First-principles data

SevenNet-0 (machine-learned potential) run on tetragonal Zr2Pb3Se7 (I4/mmm) (remark: without LO-TO splitting) finished: top zone-centre optical mode = 235 cm-1
PBEsol run on trigonal Sn2NiPd (P-3m1) (remark: without LO-TO splitting) finished: top zone-centre optical mode = 234 cm-1
PBEsol run on cubic ordered Ga0.25Al0.75N (P-43m), biaxially strained by -1% in the (001) plane (remark: without LO-TO splitting) finished: top zone-centre optical mode = 714 cm-1
PBE run on α-potassium borohydride (F-43m), ε_[110] = -2%, uniaxial (remark: without LO-TO splitting) finished: top zone-centre optical mode = 2351 cm-1 [measured: unstrained KBH4 (rock salt type, face-centred cubic, Fm-3m): highest zone-centre phonon = 2305 cm⁻¹ (powder, Raman spectroscopy)]
PBE run on trigonal Fe2Mn (P-3m1) (remark: without LO-TO splitting) finished: top zone-centre optical mode = 308 cm-1
LDA run on trigonal ordered MgSe0.25Te0.75 (P3m1), -1.5% equibiaxial strain in (0001), other strain components zero (remark: without LO-TO splitting) finished: top zone-centre optical mode = 320 cm-1
MACE-MPA-0+D3(BJ) (machine-learned potential) run on 1T-hafnium diselenide, biaxially strained by +3% in the (0001) plane (remark: without LO-TO splitting) finished: top zone-centre optical mode = 196 cm-1
PET-OMat-S (machine-learned potential) run on nickeline (NiAs) (P63/mmc), +2% biaxial strain in the (10-10) plane, other dimensions held (remark: without LO-TO splitting) finished: top zone-centre optical mode = 236 cm-1
MACE-MPA-0 (machine-learned potential) run on orthorhombic IrTiO4 (Cmmm) (remark: without LO-TO splitting) finished: top zone-centre optical mode = 664 cm-1
SevenNet-l3i5 (machine-learned potential) run on Hf3P2S3 (P-62m) (remark: without LO-TO splitting) finished: top zone-centre optical mode = 388 cm-1
PBEsol run on In2NSb (P3m1) (remark: without LO-TO splitting) finished: top zone-centre optical mode = 459 cm-1
PBEsol run on scheelite-type yttrium arsenate (remark: without LO-TO splitting) finished: top zone-centre optical mode = 801 cm-1 [measured: YAsO4 (I41/amd): highest zone-centre phonon = 888 cm⁻¹ (powder, Raman)]
MACE-MPA-0 (machine-learned potential) run on iron selenide (FeSe), sheet (remark: without LO-TO splitting) finished: top zone-centre optical mode = 278 cm-1
PBE run on trigonal MoNbN2 (P-3m1) (remark: without LO-TO splitting) finished: top zone-centre optical mode = 580 cm-1
LDA run on CuGaSeTe (I212121), +3% biaxial strain in the (001) plane, other dimensions held (remark: without LO-TO splitting) finished: top zone-centre optical mode = 208 cm-1
PBEsol run on Sn4Se3S (Pm-3m), on the lattice of Pb4Se3S (remark: without LO-TO splitting) finished: top zone-centre optical mode = 91 cm-1
PET-OMat-S (machine-learned potential) run on YInN2 (P-3m1), on the lattice of YScN2 (remark: without LO-TO splitting) finished: top zone-centre optical mode = 602 cm-1
PBE+D3 run on cubic indium bismuthide (InBi) (Fm-3m) (remark: without LO-TO splitting) finished: top zone-centre optical mode = 90 cm-1
LDA run on tetragonal ZrSi5N8 (I-4) (remark: without LO-TO splitting) finished: top zone-centre optical mode = 980 cm-1
LDA run on rock salt aluminum antimonide (remark: without LO-TO splitting) finished: top zone-centre optical mode = 180 cm-1 [measured: AlSb (F-43m): highest zone-centre phonon = 319 cm⁻¹ (infrared reststrahlen reflectivity)]
rVV10 run on rock salt thorium monosulfide (remark: without LO-TO splitting) finished: top zone-centre optical mode = 268 cm-1
PBEsol run on wurtzite beryllium oxide, biaxially strained by +2.4% in the (10-10) plane (remark: without LO-TO splitting) finished: top zone-centre optical mode = 848 cm-1 [measured: unstrained BeO (bromellite, P63mc): highest zone-centre phonon = 1097 cm⁻¹ (Raman)]
LDA run on GaAlSb2 (P3m1) (remark: without LO-TO splitting) finished: top zone-centre optical mode = 324 cm-1
PBE run on hexagonal La2O2S (P-3m1), +4.5% shear strain between [11-20] and [1-100] (remark: without LO-TO splitting) finished: top zone-centre optical mode = 394 cm-1